Computed values

PBE predicts that TiCoNiSi<sub>6</sub> (P3m1, no. 156) (uniaxially strained by +1% along [11-20]) has a lattice constant a of 3.686 Å, a lattice constant c of 10.84 Å, a density of 4.315 g/cm³, a mean distance to the nearest neighbour of 2.335 Å, a shortest distance from Ti to its first shell of neighbours of 2.611 Å and a longest distance from Ti to its first shell of neighbours of 2.844 Å.

PBEsol gives Zn<sub>3</sub>GeO<sub>4</sub> (Cm, no. 8) (under an applied pressure of 6 GPa) (remark: doubtful) a lattice constant a of 5.482 Å, a lattice constant c of 6.664 Å, a mean distance to the nearest neighbour of 1.925 Å, a shortest distance from O to its first shell of neighbours of 1.888 Å and a longest distance from O to its first shell of neighbours of 2.133 Å.

PBEsol predicts that Pb<sub>4</sub>SnSe<sub>5</sub> (I4/mmm, no. 139) (under biaxial strain of +3% in the (001) plane) has a lattice constant a of 4.421 Å, a lattice constant c of 30.23 Å, a density of 7.543 g/cm³, a mean distance to the nearest neighbour of 3.004 Å, a shortest distance from Pb to its first shell of neighbours of 3.007 Å and a longest distance from Pb to its first shell of neighbours of 3.127 Å.

PBE predicts that YSc<sub>2</sub>InN<sub>4</sub> (I4/mmm, no. 139) (uniaxially strained by -4.5% along [110]) has a lattice constant a of 4.603 Å, a lattice constant c of 9.439 Å, a density of 5.816 g/cm³, a mean distance to the nearest neighbour of 2.301 Å, a shortest distance from In to its first shell of neighbours of 2.301 Å and a longest distance from In to its first shell of neighbours of 2.374 Å.

r2SCAN gives ZrTa2C3 (P21/m) a lattice constant a of 5.567 Å, a lattice constant b of 3.205 Å, a lattice constant c of 7.850 Å, a density of 11.60 g/cm³, a mean distance to the nearest neighbour of 2.244 Å and a β of the conventional cell of 90.12 °.

PBE+U gives RbGaCrO<sub>4</sub> (Imm2, no. 44) a lattice constant a of 5.775 Å, a lattice constant b of 8.888 Å and a lattice constant c of 9.867 Å.

r2SCAN gives ZrNb<sub>5</sub>N<sub>6</sub> (Cmmm, no. 65) a lattice constant a of 4.419 Å, a lattice constant b of 13.40 Å, a lattice constant c of 4.449 Å, a density of 8.066 g/cm³, a mean distance to the nearest neighbour of 2.188 Å and a shortest distance from N to its first shell of neighbours of 2.161 Å.

PBEsol gives Ag<sub>2</sub>SeP (R-3m, no. 166) a lattice constant a of 3.787 Å, a lattice constant c of 17.69 Å, a density of 7.382 g/cm³, a mean distance to the nearest neighbour of 2.604 Å, a shortest distance from P to its first shell of neighbours of 2.569 Å and a longest distance from P to its first shell of neighbours of 2.569 Å.

PBE predicts that vacancy-ordered double perovskite cesium hexaiodostannate(IV) has a lattice constant a of 12.05 Å, a density of 4.353 g/cm³ and a mean distance to the nearest neighbour of 3.211 Å. Experiment gives it a = 11.653 Å (powder, diffraction).

PBE+D3(BJ) gives AgGaSSe (Pm) (-2.25% biaxial strain in the (010) plane) (remark: doubtful) a lattice constant a of 3.756 Å and a longest distance from Ag to its first shell of neighbours of 2.723 Å.

LDA gives MgZnO2 (P3m1) (+2% biaxial strain in the (0001) plane) a lattice constant a of 3.292 Å, a lattice constant c of 14.84 Å, a density of 4.354 g/cm³, a mean distance to the nearest neighbour of 1.964 Å, a shortest distance from Zn to its first shell of neighbours of 1.965 Å and a longest distance from Zn to its first shell of neighbours of 1.989 Å.

PBEsol predicts that ordered Sn<sub>0.5</sub>Si<sub>0.5</sub>O<sub>2</sub> (Pc, no. 7) (uniaxially strained by +2% along [010]) has a lattice constant a of 5.224 Å, a lattice constant b of 5.431 Å, a lattice constant c of 9.059 Å, a density of 3.332 g/cm³, a mean distance to the nearest neighbour of 1.686 Å and a shortest distance from Sn to its first shell of neighbours of 1.940 Å.

PBE predicts that ordered Ta<sub>0.6</sub>Nb<sub>0.4</sub>C (C2/m, no. 12) (under biaxial strain of +1.2% in the (001) plane) has a lattice constant a of 10.64 Å, a lattice constant b of 3.204 Å, a lattice constant c of 7.733 Å, a density of 11.44 g/cm³, a mean distance to the nearest neighbour of 2.231 Å and a shortest distance from C to its first shell of neighbours of 2.221 Å.

r2SCAN+rVV10 gives ordered MnPS<sub>1.5</sub>Se<sub>1.5</sub> (R3, no. 146) (under biaxial strain of -0.5% in the (0001) plane) a lattice constant a of 6.167 Å, a lattice constant c of 19.74 Å, a density of 3.870 g/cm³, a mean distance to the nearest neighbour of 2.205 Å, a shortest distance from Mn to its first shell of neighbours of 2.597 Å and a longest distance from Mn to its first shell of neighbours of 2.708 Å.

PBE+D3(BJ) gives GaB<sub>7</sub>N<sub>4</sub>P<sub>4</sub> (Pmm2, no. 25) (under an applied pressure of 2 GPa) a lattice constant a of 5.873 Å, a lattice constant b of 6.263 Å, a lattice constant c of 5.109 Å, a density of 2.874 g/cm³, a mean distance to the nearest neighbour of 1.593 Å and a shortest distance from B to its first shell of neighbours of 1.438 Å.

r2SCAN+D3(BJ) predicts that ordered GaSe<sub>0.75</sub>S<sub>0.25</sub> (P3m1, no. 156) has a lattice constant a of 3.710 Å, a lattice constant c of 31.81 Å, a density of 4.799 g/cm³ and a mean distance to the nearest neighbour of 2.418 Å.

PBE+D3(BJ) predicts that W<sub>2</sub>MoReSe<sub>8</sub> (Pm, no. 6) (uniaxially strained by +1.2% along [100]) has a lattice constant a of 5.985 Å, a lattice constant b of 3.241 Å, a lattice constant c of 12.68 Å, a density of 8.707 g/cm³, a mean distance to the nearest neighbour of 2.533 Å and a shortest distance from Mo to its first shell of neighbours of 2.490 Å.

PBE gives Sn<sub>2</sub>HfGeN<sub>4</sub> (Cm, no. 8) (uniaxially strained by +0.75% along [100]) a lattice constant a of 9.603 Å, a lattice constant b of 5.890 Å, a lattice constant c of 5.332 Å, a density of 7.119 g/cm³, a mean distance to the nearest neighbour of 1.999 Å and a shortest distance from Hf to its first shell of neighbours of 2.036 Å.

PBEsol gives ordered Zn<sub>0.75</sub>Hg<sub>0.25</sub>Se (Pm, no. 6) (under biaxial strain of -1% in the (010) plane) a lattice constant a of 6.620 Å, a lattice constant b of 4.094 Å, a lattice constant c of 6.988 Å, a density of 6.247 g/cm³, a mean distance to the nearest neighbour of 2.455 Å and a shortest distance from Se to its first shell of neighbours of 2.406 Å.

rev-vdW-DF2 gives SbMnO3 (I4mm) a lattice constant a of 5.159 Å, a lattice constant c of 9.257 Å, a density of 6.056 g/cm³ and a mean distance to the nearest neighbour of 1.985 Å.

PBEsol predicts that Hf<sub>4</sub>WC<sub>5</sub> (R-3m, no. 166) (uniaxially strained by +1.6% along [0001]) has a lattice constant a of 3.200 Å, a lattice constant c of 40.04 Å, a density of 13.43 g/cm³, a mean distance to the nearest neighbour of 2.264 Å, a shortest distance from C to its first shell of neighbours of 2.213 Å and a longest distance from C to its first shell of neighbours of 2.309 Å.

PBE+D3(BJ) gives ordered Hf<sub>0.5</sub>Ti<sub>0.5</sub>S<sub>2</sub> (P-3m1, no. 164) (under biaxial strain of -2% in the (0001) plane) a lattice constant a of 3.429 Å, a lattice constant c of 11.34 Å, a density of 5.098 g/cm³, a mean distance to the nearest neighbour of 2.466 Å, a shortest distance from S to its first shell of neighbours of 2.425 Å and a longest distance from S to its first shell of neighbours of 2.506 Å.

rev-vdW-DF2 gives hexagonal boron nitride (uniaxially strained by +3.6% along [1-100]) a lattice constant a of 2.574 Å, a lattice constant c of 6.559 Å, a density of 2.239 g/cm³, a mean distance to the nearest neighbour of 1.460 Å, a shortest distance from B to its first shell of neighbours of 1.460 Å and a longest distance from B to its first shell of neighbours of 1.491 Å. Measurements on unstrained BN (h-BN, P63/mmc) find a density of 2.27 g/cm³. Measurements on unstrained BN (hexagonal, P63/mmc) find a = 2.5, c = 6.65 Å.

PBE predicts that ordered Zr<sub>0.25</sub>Ti<sub>0.75</sub>O<sub>2</sub> (P-4m2, no. 115) (uniaxially strained by +1.5% along [001]) has a lattice constant a of 3.842 Å, a lattice constant c of 10.13 Å, a density of 4.028 g/cm³, a mean distance to the nearest neighbour of 1.980 Å, a shortest distance from Zr to its first shell of neighbours of 2.025 Å and a longest distance from Zr to its first shell of neighbours of 2.227 Å.